Calculated properties

Hf2N3Zr2 in R3m, No. 160, -0.75% (10-10) biaxial strain | PBE | lattice parameter c: 31.68 Å | crystallographic density Dx: 10.21 g cm⁻³ | average nearest-neighbor distance: 2.254 Å | shortest bond length from N to its first coordination sphere: 2.216 Å | maximum first-shell bond length around nitrogen: 2.318 Å | strain perpendicular to the (10-10) plane: 0.668 %
GaAl2Sb3 in Imm2, +0.75% uniaxial strain along [010] | PBEsol | maximum first-shell bond length around aluminum: 2.677 Å | mean lateral strain ε_lat: -0.192 %
SiO2 (silica) in Ima2, No. 46, +1% (001) biaxial strain | WC | conduction-band effective mass: 1.25 m0; vs experimental value: SiO2 (amorphous): electron mass 0.5 m_e (film, tunnelling effective mass, thermally grown thin oxide, Fowler-Nordheim tunnelling)
rock-salt cadmium oxide | SevenNet-0 (machine-learned potential) | cell volume per atom: 13.7 Å3/atom; vs experimental value: volume 12.94 Å³/atom (diffraction)